First-principles data

GGA-PBEsol gives a (110)-oriented film of BP (~10 Å thick) a lattice parameter along the a axis of 3.198 Å, a b of 4.523 Å, an avg. NN distance rNN of 1.924 Å and a thickness between the outermost atoms of 8.263 Å.

GGA-PBE gives a Ge-for-Al substitution (Ge_Al) (next to 6 Al and 6 Zn) in Zn2Al5 (space group C2/m) (dopant: Ge, 10%) a lattice parameter along the a axis of 9.673 Å, a b of 2.840 Å, a c-axis length of 8.382 Å, an average distance from the impurity site to the 12 nearest atoms of 2.875 Å and a relative change in volume per atom of 1.156 %.

GGA-PBEsol gives CrCS (space group Pmn21) a lattice parameter along the a axis of 2.889 Å, a b of 5.222 Å and a c-axis length of 4.273 Å.

GGA-PBE predicts that an atomically thin sheet of ordered In0.5Al0.5Te has a lattice parameter along the a axis of 4.236 Å, an avg. NN distance rNN of 2.737 Å, a thickness between the outermost atoms of 5.367 Å and an average distance from In to its 4 nearest neighbors of 2.807 Å.

r²SCAN predicts that a S-for-P substitution (S_P) (next to 3 Mo, 1 Ta and 2 W) in TaWMo2P4 (space group Amm2) (dopant: S, 8.33%) has a lattice parameter along the a axis of 3.252 Å, a b of 6.432 Å, a c-axis length of 11.30 Å, an average distance from the impurity site to the 6 nearest atoms of 2.470 Å and a relative change in volume per atom of -0.039 %.

GGA-PBE predicts that ordered Mg0.25Cd0.5Zn0.25Se (space group I-4) has a lattice parameter along the a axis of 6.034 Å and a c-axis length of 12.04 Å.

In experiments on Hf5Si3 (P63/mcm), a = 7.888, c = 5.557 Å (D8_8, possibly stabilised by C, N, O or B impurities). GGA-PBE predicts that Hf5Si3 (space group P63/mcm) has a lattice parameter along the a axis of 7.887 Å and a c-axis length of 5.504 Å.

Experiment gives Mg2As2O7 (C2/m) a = 6.567, b = 8.524, c = 4.739 Å (X-ray diffraction, on the paper's own axes) and a density of 4.004 g/cm³ (thortveitite type, X-ray density). GGA-PBEsol gives thortveitite-type Mg2As2O7 a lattice parameter along the a axis of 6.474 Å, a b of 8.614 Å, a c-axis length of 4.801 Å, a theoretical density of 3.945 g cm⁻³, an avg. NN distance rNN of 1.766 Å and a conventional unit cell angle β of 102.5 degrees.